First-principles data

rhombohedral Co7Mo3Ta3 in R3m; GGA-PBEsol; calculated VBM–CBM gap: 0.00 eV
rhombohedral Mn5MgO7F in R3m; r²SCAN; net magnetic moment μ: 0.86 μ_B/atom
orthorhombic WTa2Si6 in C222; LAK (remark: doubtful: it includes the strain energy of another functional's geometry); formation energy: -0.27 eV atom⁻¹
tetragonal PdBaO2 in P4/mmm; GGA-PBE; bulk elastic modulus: 96 GPa
rhombohedral AlGaNP in R3m, pressurized to 2.5 GPa; PBEsol+D3(BJ); atomic volume: 14.6 Å³ per atom
GeSiO4 in C2, +1.5% biaxial strain in the (001) plane; GGA-PBE; a-axis lattice constant: 5.246 Å; lattice parameter b: 8.934 Å; unit-cell edge length c: 8.499 Å; density: 2.749 g/cc; mean nearest-neighbour distance: 1.665 Å; shortest Ge–neighbor distance in the first coordination shell: 1.755 Å
SnNb2CGe2 in I-4m2; r²SCAN; formation energy: 0.23 eV atom⁻¹
rhombohedral Ga2B3N4As in R3m, (0001)-plane biaxial strain: +2.4%, cell clamped out of plane; r²SCAN; calculated VBM–CBM gap: 0.00 eV
orthorhombic ordered Ga0.5Al0.25In0.25As0.75Sb0.25 in Pmm2, biaxially strained by -4.5% in the (010) plane; GGA-PBEsol (remark: doubtful); E_strain: 39.29 meV/atom
SiGe in Cm; TPSS (remark: doubtful: it includes the strain energy of another functional's geometry); formation energy: 0.03 eV atom⁻¹
HfZrB2 in P4/mmm; LDA; electronic density of states near the Fermi level (within about 0.2 eV): 0.571 states/eV per atom; average electron speed at the Fermi level: 6.458 10⁵ m/s
wurtzite GaAs; PET-OMat-S (machine-learned potential); atomic volume: 23.8 Å³ per atom [experiment: GaAs (F-43m): volume 22.59 Å³/atom (diffraction)]
cubic PdFe3N in Pm-3m; GGA-PBE; atomic volume: 11.5 Å³ per atom
γ′-Fe4C; MACE-MPA-0 (machine-learned potential); atomic volume: 10.7 Å³ per atom
tetragonal PdO2 in I41/amd, -1% [001] uniaxial strain; GGA-PBE; a-axis lattice constant: 3.986 Å; unit-cell edge length c: 9.672 Å; density: 5.983 g/cc; mean nearest-neighbour distance: 1.980 Å; shortest O–neighbor distance in the first coordination shell: 1.980 Å; distance from O to its farthest first-shell neighbor: 2.040 Å [experiment: unstrained PdO2 (rutile, P42/mnm): density 7.44 g/cm³ (powder, pycnometric)]
SbVC2 in R3m; PBE+D3(BJ); atomic volume: 16.0 Å³ per atom